1. HgZnSSe (Pmm2): LDA V/N 23 A^3/atom
2. Bi1 Fe1 O3 (R3m): PET-OMat-S (machine-learned potential) V/N 14 A^3/atom [experiment: Bi1 Fe1 O3 (R3c): volume = 12.48 Å³/atom (diffraction)]
3. Mo2 S7 Se1 W2 (Pm), -1.6% biaxial strain in the (001) plane: PET-OMAD-S+D3(BJ) (machine-learned potential) V/N 16 A^3/atom
4. Au3 Zn1 (Pm-3m): SevenNet-l3i5 (machine-learned potential) V/N 17 A^3/atom [experiment: Au3 Zn1 (Cmce): volume = 16.26 Å³/atom (diffraction)]
5. Ni1 W6 Zn1 (Pm-3): GGA-PBEsol V/N 15 A^3/atom
6. Na2ZrWS4 (P-6m2), +1.5% biaxial strain in the (11-20) plane: PET-OMAD-S (machine-learned potential) V/N 18 A^3/atom
7. sellaite (MgF2), -1.2% biaxial strain in the (001) plane: PBE+D3 V/N 11 A^3/atom [experiment: unstrained MgF2 (P42/mnm): volume = 10.87 Å³/atom (diffraction)]
8. ordered In0.25Ga0.75As (Amm2), +4.5% biaxial strain in the (001) plane: GFN1-xTB (tight binding) V/N 25 A^3/atom
9. TiNb2Mo5 (Cm), -2.4% biaxial strain in the (001) plane: GGA-PBE V/N 16 A^3/atom
10. C15 CaPt2: vdW-DF2 V/N 21 A^3/atom
11. L12 Ni3Ge: CHGNet 0.3.0 (machine-learned potential) V/N 11 A^3/atom
12. Cs2 O8 Rb1 Ta1 (I-42m), +3% biaxial strain in the (001) plane: LDA V/N 17 A^3/atom